| compound | space group | case | functional | remark | result | lab value |
|---|---|---|---|---|---|---|
| Al3PAsSb | P3m1 | at 8 GPa | DFT-PBE | - | softest optical mode frequency at q = 0 (negative if unstable) 43.26 1/cm | - |
| HfSi3O8 | P2 | -0.75% biaxial strain in the (001) plane | DFT-r2SCAN | - | calculated band-gap energy 5.3 eV | - |
| IrMoO5 | Amm2 | +3% biaxial strain in the (001) plane | DFT-PBE | - | d_max from O to its first coordination shell 2.065 Å; strain along the (001) plane normal -1.099 % | - |
| CuCrVO4 | Imma | - | DFT-r2SCAN | - | magnetic moment per atom 0.0 μ_B/atom | - |
| Fe8Ni8Ga6Si7 | Fm-3m | - | DFT-PBE | - | a-axis lattice constant 11.22 Å | - |
| YLuSc8Ga2N12 | C2/m | - | DFT-r2SCAN | - | density ρ 5.556 g/cc; mean nearest-neighbour (NN) spacing 2.222 Å; a-axis lattice constant 9.087 Å; lattice constant b 9.080 Å; cell parameter along the c axis 7.118 Å; β (conventional cell) 108.6 degrees | - |
| 1T-PtSe2 | P-3m1 | at 2 GPa | PBE+D3(BJ) | - | a-axis lattice constant 3.759 Å; cell parameter along the c axis 4.710 Å; density ρ 10.17 g/cc; mean nearest-neighbour (NN) spacing 2.518 Å; minimum first-shell distance around Se 2.518 Å; d_max from Se to its first coordination shell 2.518 Å | PtSe2 (CdI2 type, P-3m1) at ambient pressure: a = 3.732, c = 5.072 Å; PtSe2 (P-3m1) at ambient pressure: density 9.53 g/cm³ |
| Pb2SnSe2Te | I4mm | -1.5% uniaxial strain along [100] | PET-MAD-S 1.6 (machine-learned potential) | - | ΔE vs. the undeformed cell 0.865 meV atom⁻¹; uniaxial tensile stress (negative in compression) -0.592 GPa | - |
| TiCrCo2Sb2 | R3m | +1% uniaxial strain along [11-20] | DFT-PBEsol | - | mean atomic volume 16 Å3/atom | - |
| H4MgZnO4 | C2/m | - | r2SCAN+D3(BJ) | without LO-TO splitting | highest-frequency Γ mode without LO–TO splitting 3825 1/cm | - |
| CoCu | P4/mmm | - | PET-OMat-S (machine-learned potential) | - | mean atomic volume 11 Å3/atom | - |
| TaN | P63/mmc | - | CHGNet 0.3.0 (machine-learned potential) | - | mean atomic volume 11 Å3/atom | volume 9.89 Å³/atom (diffraction) |
| H2SeO3 | P1 | - | DFT (LDA) | - | calculated smallest direct gap 4.527 eV | - |
| HfSn3S8 | - | 2D form, -1% biaxial strain in its plane | DFT-PBEsol | - | electron affinity 5.8 eV | - |
| Li6NAs | P-6m2 | - | SCAN | - | effective mass of electrons 0.31 m₀ | - |
| SrCr3O7 | Pmmn | - | PBE+U | - | mean atomic volume 14 Å3/atom | - |
| ZrSnPt2S8 | C2/m | - | DFT-PBEsol | - | effective mass of electrons 0.37 m₀ | - |
| cubic CsPbCl3 | Pm-3m | - | DFT-r2SCAN | doubtful: it includes the strain energy of another functional's geometry | E_f -1.8 eV atom⁻¹ | - |
| MnCoNiSi | F-43m | - | SevenNet-l3i5 (machine-learned potential) | - | softest optical mode frequency at q = 0 (negative if unstable) 149.1 1/cm | - |
| CuGa | P4/mmm | - | PBEsol+D3(BJ) | - | DOS near EF (about ±0.2 eV) 0.316 states/eV per atom | - |
| Ga5AlN6 | P31m | +2% uniaxial strain along [11-20], other dimensions held | HSE06@PBE | - | calculated smallest direct gap 3.139 eV | - |
| Ga3Sb2N | Cc | - | DFT-PBEsol | doubtful | DOS near EF (about ±0.4 eV) 0.073 states/eV per atom | - |
| CsAgF3 | I4/mcm | +1.6% biaxial strain in the (001) plane | DFT-r2SCAN | - | a-axis lattice constant 6.435 Å; cell parameter along the c axis 8.616 Å; density ρ 5.543 g/cc; mean nearest-neighbour (NN) spacing 2.314 Å; minimum first-shell distance around Cs 3.138 Å; d_max from Cs to its first coordination shell 3.218 Å | unstrained CsAgF3 (I4/mcm): a = 6.489, c = 8.52 Å (diffraction) |
| InS | P-6m2 | +3% biaxial strain in the (0001) plane, other dimensions held | DFT (LDA) | - | softest optical mode frequency at q = 0 (negative if unstable) 20.43 1/cm | - |
| ordered Mo0.25W0.75S2 | R3m | -1.5% biaxial strain in the (0001) plane | PBE+D3(BJ) | - | mean atomic volume 17 Å3/atom | - |
| CdBrI | P3m1 | - | optB88-vdW | - | C33 23.08 GPa; C44 5.86 GPa | - |
| Ruddlesden-Popper Sr2MoO4 | - | - | DFT-PBEsol | - | mean atomic volume 14 Å3/atom | - |
| ordered Sn0.4Si0.1Ge0.5 | Imm2 | +3% biaxial strain in the (001) plane, other dimensions held | DFT-PBE | - | DOS near EF (about ±0.2 eV) 0.123 states/eV per atom; ΔE vs. the undeformed cell 16.59 meV atom⁻¹; mean in-plane stress (negative in compression) 2.914 GPa | - |
| FeNiB2 | Imma | +3% biaxial strain in the (001) plane | DFT (LDA) | - | DOS near EF (about ±0.2 eV) 0.538 states/eV per atom; near-EF spin polarization -40.21 %; maximum site-projected spin moment 0.713 μB | - |
| Ta2PtNiSi2 | P2_1/m | - | MACE-MPA-0 (machine-learned potential) | - | softest optical mode frequency at q = 0 (negative if unstable) 89.84 1/cm | - |
| TaNbSe5 | Pmn2_1 | - | DFT-PBE | doubtful | effective mass of electrons 0.76 m₀ | - |
| CdB2ZrO6 | R-3 | -1% biaxial strain in the (0001) plane | DFT-PBE | - | mean atomic volume 11 Å3/atom | - |